Computed values

According to r²SCAN+rVV10, WMoS4 (No. 164) (temperature: 300) has a κL along c at room temperature (r2SCAN-BTE) of 1.35 W/m-K.
At the strained cells' stresses (r²SCAN+rVV10) level, NaBiTe2 (No. 227) (temperature: 600, bands: hse06, carriers: holes, doping: 19) shows a longitudinal elastic constant supplied to AMSET of 60 GPa.
At the r²SCAN+U level, CaCo2O4 (No. 59) (temperature: 300) shows a phonon thermal conductivity in the c direction at room temperature from the BTE with r2SCAN+U force constants of 39.47 W/m-K.
According to phonons alone in PBEsol, with the spins held in order, at 300 K, Fe3GaSn2 (P6/mmm) has an electron mean free path due to electron-phonon scattering at room temperature of 12.8 nm and a ρph(300 K) of 23.66 uOhm cm.
According to r²SCAN+U with independent particles and r²SCAN+U's gap, Ba2CuO3 (No. 12) has a difference in optical absorption threshold between polarizations of 1.63 eV, a high-frequency dielectric constant ε∞ in the independent-particle approximation of 9.83 and an α at λ = 589 nm of 4.26 per μm.
According to DFT (r2SCAN), the (10-10) Sr2SnO4 surface (No. 189) has a valence band maximum below the vacuum level of 5.60 eV.
According to r²SCAN+rVV10, the (001) Cu2CdGeTe3S surface (No. 8) (remark: may be polar) has a surface energy per unit area of 0.79 J m-2.
At the DFT (r2SCAN) level, β-FeP4 (C2/c) shows a magnetization M of 0.00 μB/atom.
According to Boltzmann equation in r²SCAN, TlGaAl2S5 (Pna21) (temperature: 300) has a lattice thermal conductivity (κxx + κyy + κzz)/3 at room temperature (r2SCAN, BTE) of 0.47 W/m-K, a κ_lat along the lowest-conductivity axis (T = 300 K, BTE, r²SCAN) of 0.36 W/m-K, a r2SCAN Boltzmann-transport lattice thermal conductivity anisotropy (highest/lowest direction) at room temperature of 1.65, a mode-averaged phonon linewidth normalized by frequency at room temperature with the r2SCAN meta-GGA of 7.0 % and a wave-like tunneling fraction of the lattice thermal conductivity at room temperature calculated with r2SCAN of 49 %.
According to DFT (r2SCAN), Zn3Ti4N7 (No. 146) has a ρ of 4.80 g/cm³, an energy relative to competing phases of 104 meV atom⁻¹, a cohesive energy of 5.14 eV/atom and a Fermi-level density of states of 0.38 per eV per atom.
According to DFT (r2SCAN), rock-salt GaP (No. 225) has a V/N of 16.8 Å3/atom. In experiments on GaP (F-43m), the volume is 20.24 Å³/atom (diffraction).
At the Boltzmann equation in r²SCAN level, CaPt3O6 (No. 65) (temperature: 300) shows a lattice thermal conductivity (κxx + κyy + κzz)/3 at room temperature (r2SCAN, BTE) of 42.62 W/m-K, a κ_lat along the lowest-conductivity axis (T = 300 K, BTE, r²SCAN) of 35.44 W/m-K, a r2SCAN Boltzmann-transport lattice thermal conductivity anisotropy (highest/lowest direction) at room temperature of 1.42, a mean phonon Γ/ω at room temperature (r2SCAN BTE) of 0.58 % and a Wigner coherence term as a fraction of the total lattice thermal conductivity at room temperature (r2SCAN, Boltzmann transport) of 0.38 %.
According to DFT (r2SCAN), the (201) Cu4Te5Se surface (No. 59) has a workfunction of 5.11 eV.
According to r²SCAN+rVV10, YRhSi2 (No. 63) has an enthalpy of formation of -0.99 eV/atom.
At the DFT (r2SCAN) level, Ra2SiO4 (Pnma) shows a V/N of 17.2 Å3/atom.
According to r²SCAN+rVV10, Li4In7AlGe4Sb4 (No. 3) has a V/N of 25.8 Å3/atom.